DFT results

Calculations on the (001) HfW2TiO8 surface in Immm (slab thickness = 3.4 Å) with PBEsol yield an electronic density of states near the Fermi level (within about 0.2 eV) of 0.632 states/eV per atom.
With PBEsol, we obtain for Cd3Hg3Se2Te4 in P1 an a-axis length of 4.392 Å, a b-axis length of 7.647 Å and a cell length c of 10.94 Å.
With r²SCAN, we obtain for Ti4InSbN2 in P-6m2 an a-axis length of 3.185 Å and a cell length c of 13.23 Å.
With SevenNet-l3i5 (machine-learned potential), we obtain for BaNi3Ga2 in P-1 (remark: doubtful) a shear modulus (VRH average) of 17.19 GPa, a Hill-averaged Young's modulus of 45.83 GPa, a ν_VRH of 0.333, an aggregate compressional wave velocity VP of 3.240 km s⁻¹, a polycrystalline shear wave velocity of 1.622 km s⁻¹ and a Debye temperature from elastic constants of 202.4 K.
Calculations on ZnCdSn2S2Cl4 in C2/m with GW (G₀W₀@r²SCAN) yield a calculated electronic band gap of 3.68 eV.
With r²SCAN, we obtain for the (10-10) surface of MgVN2 in R-3m (6.7 Å film) a γ_surf of 2.49 J m⁻².
With r²SCAN+D3(BJ), we obtain for P_O (5-fold site) in Mg6ZrO8 in Fm-3m (1 in every 32 substituted) a net spin magnetisation per cell of 1 μ_B and a largest on-site spin moment of 0.509 μ_B.
With r²SCAN+rVV10, we obtain for the (110) ThNiPb surface in F-43m (slab thickness = 9.3 Å) a γ_surf of 1.56 J m⁻².
Calculations on the (10-11) Sr4Te3 surface in R-3m (slab thickness = 11.9 Å) with LDA yield an electron work function of 3.08 eV.
With r²SCAN, we obtain for the (110) Ti3Pd2 surface in P4/mmm (slab thickness = 4.0 Å) an electronic density of states near the Fermi level (within about 0.2 eV) of 1.062 states/eV per atom, a spin polarization P close to the Fermi level of 32.49 % and a largest on-site spin moment of 1.049 μ_B.
With HSE06, we obtain for the (10-10) Co2Ag surface in P-3m1 (slab thickness = 4.5 Å) an electronic density of states near the Fermi level (within about 0.2 eV) of 0.282 states/eV per atom, a spin polarization P close to the Fermi level of -19.66 % and a largest on-site spin moment of 2.167 μ_B.
Calculations on YRuO3 in Pnma with HSE06 (remark: doubtful) yield a calculated electronic band gap of 1.24 eV. As measured, it has a band gap of 0.07 eV (temperature dependence of resistivity).
With MACE-MPA-0 (machine-learned potential), we obtain for Hf substituting for Y in YZnNiGe2 in I-4m2 (1 in 5) a substitutional energy of 1.65 eV.
With PBEsol, we obtain for Cr_Sb in rhombohedral Sb2Te3 in R-3m (1 in every 14 substituted) a net spin magnetisation per cell of 3 μ_B and a largest on-site spin moment of 3.518 μ_B.
With MACE-MPA-0 (machine-learned potential), we obtain for Sn_Ge (next to 4 Ge and 4 Hf) in HfAgGe2 in P4/nmm (1 in every 16 substituted) a substitutional energy of 0.38 eV.
Calculations on Mo_Nb in a sheet of PdNb2Te6 (1 in every 6 substituted) with r²SCAN yield a substitutional energy of 1.22 eV.
With MACE-MPA-0 (machine-learned potential), we obtain for PtCu2Al2 in P3m1 a lowest zone-centre optic mode frequency (negative when imaginary) of 91.21 cm-1.
With LDA, we obtain for Sn_Al (site 3 of 3) in GaAlAs2 in P3m1 (1 in every 9 substituted) (remark: doubtful: it includes the strain energy of another functional's geometry) a substitutional energy of 1.70 eV.
Calculations on Ag_i^{0} in Mg3Y3AuAgCu in P3 (27 atoms/cell) with BLYP yield an electronic density of states near the Fermi level (within about 0.4 eV) of 0.734 states/eV per atom.
With r²SCAN-L, we obtain for Zn_In in Zr6PdIn in Pm-3 (1 in every 4 substituted) an electronic density of states near the Fermi level (within about 0.4 eV) of 1.104 states/eV per atom.
With SevenNet-l3i5 (machine-learned potential), we obtain for Li2NiCu9 in P-3m1 a volume of 11.7 Å³/atom.
With r²SCAN, we obtain for Cl_S (site 2 of 5) in ZrSn2S5Se in Cm (1 in every 15 substituted) a calculated widest DOS gap near the Fermi level EF of 0.602 eV and a calculated energy of the lowest unoccupied state relative to the highest occupied state of 0.000 eV.
With r²SCAN, we obtain for V substituting for Nb in BaNbO3 in P63/mmc (1 in 8) a substitutional energy of -0.37 eV.
With PBEsol, we obtain for V_Hf^{0} in Hf6Zr2N in Fm-3m (36 atoms/cell) an electronic density of states near the Fermi level (within about 0.4 eV) of 1.024 states/eV per atom.
With rVV10, we obtain for Bi3Sb3S4Te5 in P1 an a-axis length of 4.273 Å, a b-axis length of 10.20 Å and a cell length c of 11.27 Å.
With HSE06, we obtain for a neutral Te vacancy in Mo2SSe2Te in R3m (24-atom cell) a calculated widest DOS gap near the Fermi level EF of 0.817 eV and a calculated energy of the lowest unoccupied state relative to the highest occupied state of 0.817 eV.
Calculations on the (10-10) Y3Pd2Ga3Ge surface in P-62m (slab thickness = 12.7 Å) with r²SCAN yield an average nearest-neighbor distance of 2.748 Å, a slab thickness d between the centres of the outermost atoms of 11.25 Å and a shortest interatomic distance d_min of 2.628 Å.
Calculations on the (010) Ga5P2AsSb2 surface in Imm2 (slab thickness = 8.1 Å) with HSE06 yield a calculated direct band gap of 1.185 eV.
Calculations on the (101) VAu3 surface in P4/nmm (slab thickness = 9.1 Å) with r²SCAN+SOC yield an electronic density of states near the Fermi level (within about 0.2 eV) of 0.564 states/eV per atom.
Calculations on the (100) surface of Ag2ZnIn in I4/mmm (6.2 Å film) with HSE06 (remark: doubtful) yield an electronic density of states near the Fermi level (within about 0.2 eV) of 0.398 states/eV per atom.
With rev-vdW-DF2, we obtain for a (110) thin film of YSi2 (around 8 Å in thickness) an electronic density of states near the Fermi level (within about 0.2 eV) of 0.437 states/eV per atom.
With WC, we obtain for the (101) Sr4CaZn surface in P4/mmm (slab thickness = 11.5 Å) (remark: doubtful: it includes the strain energy of another functional's geometry) a γ_surf of 0.58 J m⁻².